monoclinic Pb2SiGe3 (Cm, monoclinic) by PET-OMat-S (machine-learned potential) => volume 29.3 Å³ per atom
15R-ZnS by Stillinger-Weber (force field) => volume 19.7 Å³ per atom [experimental value: volume 19.85 Å³/atom (15-layer polytype, diffraction)]
trigonal InGa2BP4 (P3m1, trigonal), P3m1 order with 30% unlike pairs by GFN1-xTB (tight binding) => volume 20.6 Å³ per atom
orthorhombic Zr2GeO6 (Immm, orthorhombic) by rigid-ion Morse (force field) => volume 10.4 Å³ per atom
LuAlO3 (R3m) by SevenNet-0 (machine-learned potential) => volume 11.4 Å³ per atom
Cd2Hg2S3Se (P3m1), -2% biaxial strain in the (10-10) plane by DFT-LDA => volume 24.9 Å³ per atom
Pb7S4Se3 (R-3m), -2% uniaxial strain along [11-20] by DFT (PBE) => volume 28.1 Å³ per atom
Ba2ZrTiO6 (Pmm2), -0.75% uniaxial strain along [001] by r2SCAN meta-GGA => volume 13.9 Å³ per atom
orthorhombic Co3Ni2Cu3Al8 (Pmm2, orthorhombic) by SevenNet-0 (machine-learned potential) => volume 12.4 Å³ per atom
orthorhombic Al (Fmmm, orthorhombic) by DFT (PBE) => volume 18.6 Å³ per atom [experimental value: Al (Fm-3m): volume 16.41 Å³/atom (diffraction)]
Ni4B3 (C2/c) by DFT (PBE) => volume 8.6 Å³ per atom [experimental value: volume 8.52 Å³/atom (diffraction)]
trigonal InAl3P4 (P3m1, trigonal), +2% biaxial strain in the (11-20) plane by DFT (PBE) => volume 22.8 Å³ per atom
TaNbCN (P63mc), -1.6% biaxial strain in the (0001) plane by DFT (PBEsol) => volume 10.7 Å³ per atom
monoclinic Al6N5P (Cm, monoclinic) by r2SCAN meta-GGA => volume 11.7 Å³ per atom
CuPt-ordered In2SbAs (R3m) by PET-OMat-S (machine-learned potential) => volume 33.1 Å³ per atom
tetragonal NiCuAl2 (P4/mmm, tetragonal), +4.5% biaxial strain in the (001) plane by DFT (PBEsol) => volume 12.7 Å³ per atom
W2Mo2S7Se (P3m1) by GFN1-xTB (tight binding) => volume 17.5 Å³ per atom
wurtzite SiGe by PET-OMat-S (machine-learned potential) => volume 22.0 Å³ per atom
Ta3Ti2WN6 (P3), +2.4% biaxial strain in the (0001) plane by DFT-LDA => volume 11.0 Å³ per atom
tetragonal Hf3ZrO8 (P-42m, tetragonal) by r2SCAN meta-GGA => volume 11.0 Å³ per atom
orthorhombic Ag3Cd3Sn2 (Pmm2, orthorhombic) by DFT (PBE) => volume 22.0 Å³ per atom
HfZr3C2N2 (Cm) by PET-MAD-S 1.6 (machine-learned potential) => volume 12.5 Å³ per atom
hexagonal Ga3NO3 (P63/m, hexagonal) by GFN1-xTB (tight binding) => volume 14.1 Å³ per atom
cubic Ag3Zn (Pm-3m, cubic) by PET-OMat-S (machine-learned potential) => volume 17.0 Å³ per atom